compound  symmetry  experiment  method  result
C7H17EuO11  P-1  -  r2SCAN+rVV10  E_VBM − E_VBM(opposite spin) 0.15 eV; E_CBM(opposite spin) − E_CBM 3.86 eV
EuSn3I8  R-3m  -  r2SCAN+rVV10  E_VBM − E_VBM(opposite spin) 1.67 eV; E_CBM(opposite spin) − E_CBM 0.00 eV
Cs2KTl3Cl6  C2/m  -  r2SCAN+rVV10  number of electrons in occupied 5p states per Cs atom 5.9; mean energy of the filled cesium 5p states measured from the valence band edge -6.70 eV; number of electrons in occupied 3p states per K atom 6.0; mean energy of the filled potassium 3p states measured from the valence band edge -12.01 eV; number of electrons in occupied 6s states per Tl atom 1.9; mean energy of the filled thallium 6s states measured from the valence band edge -3.20 eV
pyrite-type rhodium(IV) oxide  -  RhO2 (P42/mnm): formation enthalpy -244.9 kJ/mol (powder, 298.15 K, solid-state EMF cell)  r2SCAN meta-GGA  formation energy -0.90 eV per atom
TiPdAg  P4/nmm  -  r2SCAN meta-GGA  average partial charge on titanium by Bader partitioning 0.94 e; average partial charge on palladium by Bader partitioning -0.92 e; average partial charge on silver by Bader partitioning -0.01 e
BaCoRuP2  I-4m2  -  r2SCAN meta-GGA  ⟨V_Bader⟩(Ba) 25.3 Å^3; ⟨V_Bader⟩(Co) 12.1 Å^3; ⟨V_Bader⟩(Ru) 16.7 Å^3; ⟨V_Bader⟩(P) 20.1 Å^3
Rb2MnPdBr6  Fm-3m  -  r2SCAN+U+rVV10  electron effective mass m* 0.40 m₀
KIrS2  R-3m  -  HSE06 hybrid DFT  calculated minimum vertical gap between the valence and conduction bands 2.50 eV; calculated Eg^SOC 2.35 eV; calculated smallest direct gap including spin–orbit coupling (SOC) 2.50 eV